{"compound": "orthorhombic La₂MnCoSi₆ (lanthanum manganese cobalt silicide)", "space_group": "Amm2", "method": "r2SCAN meta-GGA", "unit cell dimension a [angstrom]": 5.928, "lattice constant b [angstrom]": 5.912, "unit cell dimension c [angstrom]": 9.750, "mass per unit volume [g/cm³]": 5.445, "nearest-neighbor distance averaged over all atoms [angstrom]": 2.431, "shortest center-to-vertex distance in the Si coordination polyhedron [angstrom]": 2.247}
{"compound": "hexagonal Ti₆AuAs₂ (titanium gold arsenide)", "space_group": "P6̄2m", "method": "SCAN+rVV10", "density of states N(E) averaged over approximately E_F ± 0.2 eV [states/eV per atom]": 0.628}
{"compound": "cubic Ga₂Ge₂O₇", "space_group": "Fd3̄m", "method": "MACE-MPA-0 (machine-learned potential)", "formation enthalpy [eV per atom]": -1.68}
{"compound": "orthorhombic Cu₂MgGeS₂Te₂", "space_group": "Fmm2", "method": "DFT-LDA", "remark": "doubtful: it includes the strain energy of another functional's geometry", "formation enthalpy [eV per atom]": -0.37}
{"compound": "rhombohedral Sn₃CSi", "space_group": "R3m", "method": "r2SCAN meta-GGA", "remark": "without LO-TO splitting", "highest Γ-point phonon frequency [1/cm]": 710}
{"compound": "WO3", "space_group": "Pbcn", "system": "at 9 GPa", "method": "r2SCAN meta-GGA", "average volume per atom [Å^3/atom]": 12.0, "experimental value": "WO3 (P21/c) at ambient pressure: volume = 13.24 Å³/atom (diffraction)"}
{"compound": "SnP3", "space_group": "Pmm2", "method": "r2SCAN meta-GGA", "remark": "without LO-TO splitting", "highest Γ-point phonon frequency [1/cm]": 348}
{"compound": "Zr3Co", "space_group": "Cmcm", "system": "+1.5% shear strain between [010] and [001]", "method": "r2SCAN meta-GGA", "nearest-neighbor distance averaged over all atoms [angstrom]": 2.578, "shortest center-to-vertex distance in the Co coordination polyhedron [angstrom]": 2.563, "maximum distance from Co to its first-shell neighbors [angstrom]": 2.616}
{"compound": "tetragonal Ag₂CuAsS₄", "space_group": "I4̄", "method": "HSE06 hybrid DFT", "computed VBM–CBM gap [eV]": 1.55}
{"compound": "GaSiO3", "space_group": "P-31m", "method": "PET-OMat-S (machine-learned potential)", "elastic constant C44 [GPa]": 36.65, "ν (Hill average)": 0.283, "aggregate compressional wave velocity V_P [km/s]": 7.468, "transverse wave speed c_T in a polycrystalline solid [km/s]": 4.109, "Debye temperature from elastic constants [K]": 599.1}
{"compound": "trigonal ZrTiRuN₃ (zirconium titanium ruthenium nitride)", "space_group": "P312", "method": "HSE06 hybrid DFT", "average volume per atom [Å^3/atom]": 10.4}
{"compound": "Ti2SiC", "space_group": "P4/mmm", "method": "DFT-LDA", "incompressibility [GPa]": 179}
{"compound": "cubic Ti₂TaAl intermetallic", "space_group": "Fm3̄m", "method": "RPA@r2SCAN", "formation enthalpy [eV per atom]": -0.17}
{"compound": "orthorhombic TaNbAs₂O₁₀", "space_group": "Amm2", "method": "r2SCAN+D3(BJ)", "formation enthalpy [eV per atom]": -2.02}
{"compound": "tetragonal beryllium chloride", "space_group": "I4̄2d", "method": "DFT (PBEsol)", "wavenumber of the lowest-lying optical phonon at the Brillouin zone centre (negative if imaginary) [1/cm]": 100.6, "average κ_L at room temperature [W m⁻¹ K⁻¹]": 3.776, "κ_lat ⊥ c at room temperature [W m⁻¹ K⁻¹]": 3.371, "lattice thermal conductivity in the c direction at room temperature [W m⁻¹ K⁻¹]": 4.585, "mean phonon thermal conductivity κ_ph at room temperature, excluding phonon-isotope scattering [W m⁻¹ K⁻¹]": 3.862}
{"compound": "TaMo4CN4", "space_group": "P3m1", "method": "r2SCAN meta-GGA", "density of states N(E) averaged over approximately E_F ± 0.2 eV [states/eV per atom]": 0.384}
{"compound": "trigonal LuZrSbO₆", "space_group": "P312", "method": "HSE06+BSE", "refractive index at λ = 589 nm from the Bethe–Salpeter equation": 2.066}
{"compound": "monoclinic Ca₂MgN₂ (calcium magnesium nitride)", "space_group": "C2/m", "system": "+1% biaxial strain in the (001) plane", "method": "HSE06 hybrid DFT", "computed smallest valence-to-conduction band gap at the same k-point [eV]": 1.155, "ΔE vs. the undeformed cell [meV atom⁻¹]": 1.693, "half-trace of the in-plane stress tensor (compression negative) [GPa]": 1.525}
{"compound": "cubic CuSnBi intermetallic", "space_group": "F4̄3m", "method": "HSE06 hybrid DFT", "incompressibility [GPa]": 63}
{"compound": "orthorhombic Ti₂WAl₃ intermetallic", "space_group": "Cmmm", "method": "DFT (PBEsol)", "aggregate compressional wave velocity V_P [km/s]": 6.052, "transverse wave speed c_T in a polycrystalline solid [km/s]": 3.303, "Debye temperature from elastic constants [K]": 440.8}
{"compound": "tetragonal Ti₃CuAl₂ intermetallic", "space_group": "P4/mmm", "method": "MACE-MPA-0 (machine-learned potential)", "elastic constant C44 [GPa]": 97.02, "ν (Hill average)": 0.298, "aggregate compressional wave velocity V_P [km/s]": 6.610, "transverse wave speed c_T in a polycrystalline solid [km/s]": 3.549, "Debye temperature from elastic constants [K]": 472.4}
{"compound": "PtS", "space_group": "P42/mmc", "method": "evGW0@r2SCAN", "computed VBM–CBM gap [eV]": 1.43, "experimental value": "band gap = 0.64 eV (tetragonal, B17, polycrystal, thermal gap, p-type)"}
{"compound": "orthorhombic ordered YGa₁.₅Al₁.₅", "space_group": "Pmmm", "method": "optB88-vdW", "average volume per atom [Å^3/atom]": 19.5}
{"compound": "GeS2", "space_group": "Fdd2", "system": "-1.6% uniaxial strain along [010]", "method": "PET-OMAD-S (machine-learned potential)", "remark": "without LO-TO splitting", "highest Γ-point phonon frequency [1/cm]": 423}